{"compound": "SnGeSi2O8", "space_group": "C2", "method": "LDA", "E_form [eV/atom]": -2.41}
{"compound": "KNaPdH4", "space_group": "I-4m2", "method": "r2SCAN", "E_form [eV/atom]": -0.31}
{"compound": "Y2PBr3", "space_group": "No. 123", "method": "MACE-MPA-0 (machine-learned potential)", "E_form [eV/atom]": -1.60}
{"compound": "AlH3", "space_group": "Fd-3m", "method": "r2SCAN", "E_form [eV/atom]": -0.05, "experiment": "formation enthalpy = -8.001 kJ/mol (powder, DSC)"}
{"compound": "CdZnCl2Br2", "space_group": "No. 8", "method": "PET-OMAD-S+D3(BJ) (machine-learned potential)", "E_form [eV/atom]": -1.11}
{"compound": "Sc4AlInN6", "space_group": "No. 12", "method": "PBEsol", "E_form [eV/atom]": -1.52}
{"compound": "Ca2Sb", "space_group": "I4/mmm", "method": "PBE", "remark": "doubtful: it includes the strain energy of another functional's geometry", "E_form [eV/atom]": -0.93}
{"compound": "K8Sb5P", "space_group": "No. 8", "method": "r2SCAN+D3(BJ)", "remark": "doubtful: it includes the strain energy of another functional's geometry", "E_form [eV/atom]": -0.54}
{"compound": "CsTlF3", "space_group": "No. 225", "method": "PET-MAD-S 1.6 (machine-learned potential)", "E_form [eV/atom]": -2.47}
{"compound": "LaNi2Pt3", "space_group": "No. 65", "method": "r2SCAN", "remark": "doubtful: it includes the strain energy of another functional's geometry", "E_form [eV/atom]": -0.67}
{"compound": "anatase-type ZrO2", "space_group": "I41/amd", "method": "PBE", "E_form [eV/atom]": -3.43, "experiment": "ZrO2 (baddeleyite, P21/c): formation enthalpy = -1097.5 kJ/mol (298.15 K)"}
{"compound": "ScGaN2", "space_group": "P2/m", "method": "r2SCAN", "remark": "doubtful: it includes the strain energy of another functional's geometry", "E_form [eV/atom]": -1.16}
{"compound": "Ru2Cu3Al5", "space_group": "No. 12", "method": "MACE-MPA-0 (machine-learned potential)", "E_form [eV/atom]": -0.46}
{"compound": "Sn2SSe", "space_group": "Pmc21", "method": "PET-OMat-S (machine-learned potential)", "remark": "doubtful: it includes the strain energy of another functional's geometry", "E_form [eV/atom]": -0.44}
{"compound": "Li2CuVS4", "space_group": "No. 111", "method": "BLYP", "E_form [eV/atom]": -1.09}
{"compound": "PbSb2O6-type SrSb2O6", "space_group": "No. 162", "method": "WC", "E_form [eV/atom]": -1.91}